Calculated properties

At the DFT-LDA level, a sheet of SnBeS2 in Cm (2 layers) (remark: doubtful) shows an ionization potential of 6.16 eV.
According to DFT (PBE), Al2 In3 Sb5 in Imm2 has a formation energy from the elements of -0.13 eV/atom.
According to DFT-LDA, C1 N1 Ti4 in I-4m2 has a volume of 12.4 Å3/atom.
According to DFT-LDA, a neutral tellurium vacancy (V_Te) (site 1 of 5) in Al7 Te10 in R32 (34-atom cell, Te-rich growth conditions) (remark: doubtful: it includes the strain energy of another functional's geometry) has a formation energy E_f of 2.50 eV.
At the DFT (PBE) level, a (110) thin film of Al1 Co1 (≈8 Å thick, Al → Ti substitution at the outermost Al sites) shows a work function of 4.48 eV.
At the DFT (PBE) level, a (110) thin film of Cu (approximately 10 Å thick) (remark: doubtful) shows a mean density of states in a window of roughly ±0.2 eV centred on E_F of 0.306 states/eV per atom.
At the revPBE level, a two-dimensional crystal of Br5 I3 Mg4 (remark: doubtful: it includes the strain energy of another functional's geometry) shows a mixing energy relative to isostructural MgI2 and MgBr2 sheets of 7.838 meV/atom.
At the DFT (PBEsol) level, a selenium atom occupying an antimony lattice site (Se_Sb) in Ag1 Ba2 Sb1 in Fm-3m (on 1 of 8 sublattice sites) shows a lattice constant a of 8.176 angstrom, an avg. dopant–NN distance (8 neighbors) of 3.492 angstrom and a ΔV_atom/V_atom of -1.172 %.
At the DFT (PBE) level, the (100) surface of Pb2SnSe3 in Immm (8.5 Å film) (remark: doubtful: it includes the strain energy of another functional's geometry) shows a surface energy γ of 0.22 J m⁻².
In the lab, bulk PbS0.5Se0.5 (alloy, Fm-3m) shows a band gap of 0.33 eV (300 K). According to optB88-vdW, the (11-20) face of Pb2 S1 Se1 in P3m1 (film thickness 10.4 Å) has a calculated band gap of 0.49 eV.
At the PET-OMat-S+D3(BJ) (machine-learned potential) level, Hf1 S4 Sn1 in Imma shows a bulk modulus of 43 GPa.
According to DFT (r2SCAN), Pd2 Pt1 in I4/mmm has a mean density of states in a window of roughly ±0.2 eV centred on E_F of 1.895 states/eV per atom and an average Fermi velocity of 3.069 10⁵ m/s.
At the optB86b-vdW level, a two-dimensional crystal of C in R-3m (4 monolayers) (remark: doubtful; without LO-TO splitting) shows a highest-frequency Γ mode without LO–TO splitting of 1564 cm-1.
According to PBE+U, an aluminum atom occupying a titanium lattice site (Al_Ti) in B2 Mg1 O6 Ti1 in R-3 (on 1 of 4 sublattice sites) has a total spin moment per cell of 0.998 Bohr magnetons and a maximum spin magnetic moment on a single atom of 0.075 Bohr magnetons.
At the DFT-LDA level, CoP3 in Im-3 (remark: doubtful) shows a mean density of states in a window of roughly ±0.4 eV centred on E_F of 0.059 states/eV per atom.
At the DFT (PBE) level, the (010) face of C2 Ge3 Si3 Sn2 in Cm (film thickness 3.8 Å) shows an electron affinity of 3.95 eV.
At the r2SCAN+D3(BJ) level, the (100) face of In3 P2 Sb1 in I-4m2 (film thickness 4.4 Å) shows a calculated minimum direct energy gap of 1.289 eV.
According to MS2, the (11-20) face of B1 Ga1 Sb2 in R3m (film thickness 8.1 Å) (remark: doubtful: it includes the strain energy of another functional's geometry) has a surface energy γ of 0.52 J m⁻².
In the lab, undoped La2 O3 (hexagonal, P-3m1) shows a band gap of 5.8 eV. According to PBEsol0, a barium atom occupying a lanthanum lattice site (Ba_La) in La2 O3 in C2/m (doped with 25% barium and biaxially strained by -4.5% in the (11-20) plane) has a calculated max. energy gap near E_F of 3.850 eV, a calculated energy gap between occupied and unoccupied states of 1.030 eV, a total spin moment per cell of 1 Bohr magnetons and a maximum spin magnetic moment on a single atom of 0.524 Bohr magnetons.
At the PBE0+D3(BJ) level, In1 N3 Sc2 in Immm shows a calculated max. energy gap near E_F of 2.953 eV and a calculated energy gap between occupied and unoccupied states of 2.953 eV.
At the DFT (PBE) level, LiPbOI in C2/m shows a Voigt–Reuss–Hill shear modulus of 8.08 GPa, a VRH Young's modulus of 20.94 GPa, a Poisson's ratio (Voigt–Reuss–Hill average) of 0.296, a polycrystalline longitudinal sound velocity of 2.224 km s⁻¹ and a polycrystalline transverse sound velocity of 1.197 km s⁻¹.
According to DFT-LDA, a neutral nitrogen vacancy (V_N) (site 1 of 4) in Ge1 N4 Si2 in P2_1/m (supercell size: 28 atoms, reference: pure elements) (remark: doubtful: it includes the strain energy of another functional's geometry) has a formation energy E_f of 5.16 eV.
According to revPBE, a (110) film of ZnSe (about 8 Å thick, with O for the outermost Se) has an ionization potential of 5.28 eV.
According to revPBE+D3(BJ), a sheet of β-GaS in P63/mmc (2 layers) has an electron affinity of 3.70 eV.